Computed values

With DFT-PBEsol, we obtain for Hf11N12 (P-3m1, #164) a shear modulus of 131 GPa and a Young's modulus of 337 GPa.

With DFT-r2SCAN, we obtain for La3InO6 (R-3) a density of 6.17 g/cm³, an energy above competing phases of 32 meV/atom and a cohesive energy of 6.33 eV/atom.

With DFT-r2SCAN, we obtain for CdZn(NH2)F3 (P21, #4) a hole self-trapping energy of 1.04 eV and a depth of the self-trapped hole's level of 2.27 eV.

With DFT-r2SCAN, we obtain for Ni3Pt6InSn2Sb6(100) surface (Cmcm, #63) an adsorption energy of H by r2SCAN of -0.44 eV, an adsorption energy of S by r2SCAN of -0.73 eV and an adsorption energy of H less that of S by r2SCAN of 0.29 eV.

Calculations on Cu2CdSiTeSe3 (Cm, #8) with DFT-r2SCAN yield a magnetic moment of 0.00 μB/atom.

Calculations on a neutral silicon vacancy defect in Gd8Si4O19 (P21, #4) with DFT-r2SCAN yield a change of the net moment by a vacancy of 0.00 μB.

With DFT-r2SCAN, we obtain for interstitial H in Lu6Ni16Ge7 (Fm-3m) a change of the cell's net moment with one H atom added of 0.00 μB.

Calculations on Cd20PdSe21 (C2/m, #12) with DFT-HSE06 yield a density of 6.88 g/cm³ and an energy above competing phases of 163 meV/atom.

Calculations on LaPr2BiO4I4 (P4mm, #99) with DFT-r2SCAN yield a formation energy of -2.50 eV/atom.

With RPBE, we obtain for Ni2Sn (P63/mmc) (remark: +2.40 eV on another face) an adsorption energy of O less that of CO by RPBE of 2.17 eV.

Calculations on Pb2UO5 (Pbca, #61) with HSE06+D3 yield a formation energy of -2.15 eV/atom.

With DFT-r2SCAN, we obtain for CaCu5-type YCo5(10-11) surface a surface energy of 2.14 J/m2.

Calculations on Sc3Bi2Br2 (R-3m, #166) with r²SCAN+D4 yield a formation energy of -1.22 eV/atom.

Calculations on CdBeSe2(102) surface (I-42d, #122) with r²SCAN+rVV10 yield a surface energy of 0.55 J/m2.

With DFT-r2SCAN, we obtain for Zr2Ge3 (Cmcm, #63) (ISPIN = 1) a volume of 18.7 Å³/atom.

With DFT-HSE06, we obtain for ZnBeGeSiN4 (Pc, #7) a formation energy of -0.76 eV/atom.

Calculations on CdSnAs2 (cadmium tin arsenide) (P3m1, #156) with r²SCAN+rVV10 yield a density of 5.59 g/cm³, an energy above competing phases of 83 meV/atom, a cohesive energy of 2.83 eV/atom and a states at Fermi level of 0.13 per eV per atom. Experiment gives CdSnAs2 (chalcopyrite, I-42d) a density of 5.72 g/cm³.

With DFT-r2SCAN, we obtain for Ba2Cd3O5 (C2/m, #12) a shear modulus of 41 GPa and a Young's modulus of 108 GPa.

With DD-r²SCANH with spin-orbit coupling, we obtain for AgCu2TaSe4 (Pma2, #28) an excess of the least direct gap over the band gap by DD-r2SCANH of 0.09 eV.

With r²SCAN+rVV10, we obtain for YBiAsCl3 (P-3, #147) a formation energy of -1.75 eV/atom.

Calculations on VAlB4 (Immm) with DFT-r2SCAN yield a formation energy of -0.39 eV/atom.

Calculations on Ta2O5 (tantalum pentoxide) (P4/nmm, #129) with DFT-HSE06 yield a theoretical least direct gap of 4.55 eV, a theoretical band gap with spin-orbit coupling of 4.55 eV, a density of 7.39 g/cm³ and an energy above competing phases of 67 meV/atom. Experiment gives Ta2O5 (Amm2) a band gap of 4.0 eV (powder, diffuse reflectance). Experiment gives Ta2O5 (phase not stated) a band gap of 4.2 eV (300 K) and a density of 8.2 g/cm³ (given as specific gravity).

Calculations on PtSi2(210) surface (Fm-3m, #225) with DFT-r2SCAN yield a surface energy of 1.02 J/m2.

With DFT-r2SCAN, we obtain for Sc18Hf4Zn41 (P3, #143) a volume of 17.1 Å³/atom.